{"formula": "monoclinic ordered Sn0.5Si0.5O2", "sg": "#5", "xc": "DFT-PBEsol", "mean electron effective mass [m_e]": 0.64}
{"formula": "orthorhombic ordered Si2.5Ge0.5C2", "sg": "#44", "case": "-2% uniaxial strain along [010]", "xc": "PET-OMat-S (machine-learned potential)", "energy relative to the unstrained cell [meV/atom]": 4.578, "uniaxial stress, positive in tension [GPa]": -6.258}
{"formula": "Pb4C3Ge", "sg": "P-43m", "xc": "DFT (LDA)", "remark": "without LO-TO splitting", "highest zone-center phonon frequency [cm-1]": 472}
{"formula": "tetragonal SiO2 (silicon dioxide)", "sg": "#139", "case": "at 12 GPa", "xc": "DFT-r2SCAN", "mean electron effective mass [m_e]": 0.64, "measured": "SiO2 (amorphous): electron mass 0.5 m_e (film, tunnelling effective mass, thermally grown thin oxide, Fowler-Nordheim tunnelling)"}
{"formula": "TiTaO4", "sg": "Cmmm", "xc": "DFT-r2SCAN", "density of states at the Fermi level [states/eV per atom]": 0.486, "spin polarisation near the Fermi level [%]": 79.00, "largest spin moment on one atom [μB]": 0.548}
{"formula": "trigonal RhCo6Ni5", "sg": "#156", "case": "+1.6% uniaxial strain along [0001], other dimensions held", "xc": "DFT-PBE", "net magnetic moment [μB/atom]": 1.19}
{"formula": "orthorhombic Ta2O5 (tantalum(V) oxide)", "sg": "#25", "xc": "HSE06@PBE", "calculated band gap [eV]": 3.85, "measured": "Ta2O5 (phase not stated): band gap 3.9 eV"}
{"formula": "Cu3Al", "sg": "Pmmn", "case": "-2% biaxial strain in the (001) plane", "xc": "DFT-r2SCAN", "longest distance from Al to its first shell of neighbours [Å]": 2.612, "strain normal to the (001) plane [%]": 1.899}
{"formula": "InGaP2", "sg": "P3m1", "xc": "CHGNet 0.3.0+D3(BJ) (machine-learned potential)", "lowest optical phonon at the zone centre (negative if imaginary) [cm⁻¹]": 26.48}
{"formula": "monoclinic Pt2CoNi2Al5", "sg": "#12", "case": "-1.6% uniaxial strain along [010]", "xc": "DFT-PBEsol", "longest distance from Al to its first shell of neighbours [Å]": 3.168, "mean transverse strain [%]": 0.659}
{"formula": "tetragonal calcium titanium oxide perovskite", "xc": "PET-MAD-S 1.6 (machine-learned potential)", "volume [Å³/atom]": 11.2, "measured": "volume 11.76 Å³/atom (298 K, diffraction)"}
{"formula": "2H-elemental silver", "case": "+3% biaxial strain in the (0001) plane, other dimensions held", "xc": "PET-OMat-S (machine-learned potential)", "remark": "without LO-TO splitting", "highest zone-center phonon frequency [cm-1]": 142}
{"formula": "orthorhombic ordered Sn0.25Si0.75O2", "sg": "#71", "xc": "rigid-ion Morse (force field)", "lowest optical phonon at the zone centre (negative if imaginary) [cm⁻¹]": -207.1}
{"formula": "hexagonal NbCrSe2", "sg": "#187", "case": "-1% biaxial strain in the (10-10) plane", "xc": "RPBE", "remark": "not the ground state", "calculated band gap [eV]": 0.00}
{"formula": "tetragonal GdRu4Ga8", "sg": "#139", "case": "+1.5% biaxial strain in the (001) plane", "xc": "PET-OMat-S (machine-learned potential)", "energy relative to the unstrained cell [meV/atom]": 4.179, "mean in-plane stress, positive in tension [GPa]": 2.719}
{"formula": "monoclinic HgZnSeTe", "sg": "#3", "case": "-1.5% biaxial strain in the (001) plane", "xc": "MACE-MPA-0 (machine-learned potential)", "volume [Å³/atom]": 26.8}
{"formula": "Nb2AsP", "sg": "Imm2", "case": "+1% biaxial strain in the (001) plane", "xc": "DFT-PBE", "lattice constant a [Å]": 3.418, "lattice constant b [Å]": 3.463, "lattice constant c [Å]": 11.48, "density [g/cm³]": 7.128, "mean distance to the nearest neighbour [Å]": 2.575, "shortest distance from As to its first shell of neighbours [Å]": 2.626}
{"formula": "Hf2TiS6", "sg": "P-3m1", "case": "+0.8% biaxial strain in the (0001) plane", "xc": "PBE+D3(BJ)", "strain normal to the (0001) plane [%]": -0.305}
{"formula": "Sc4AlN5", "sg": "Immm", "xc": "HSE03", "calculated band gap [eV]": 1.07}
{"formula": "rhombohedral In3ScO6", "sg": "#155", "xc": "DFT-PBEsol", "energy relative to the R3 order [meV/atom]": -0.694}
{"formula": "trigonal NbSi3C2Ge2", "sg": "#156", "case": "at 15 GPa", "xc": "PET-OMat-S (machine-learned potential)", "volume [Å³/atom]": 13.2}
{"formula": "CsCl-type PdMn", "xc": "RPBE", "formation energy [eV/atom]": -0.36}
{"formula": "orthorhombic ordered Ba0.5Ca0.5Ga2", "sg": "#47", "xc": "MACE-MPA-0 (machine-learned potential)", "formation energy [eV/atom]": -0.47}
{"formula": "ordered W0.5Mo0.5Se2", "case": "ultrathin sheet", "xc": "HSE06@PBE", "electron affinity [eV]": 3.35}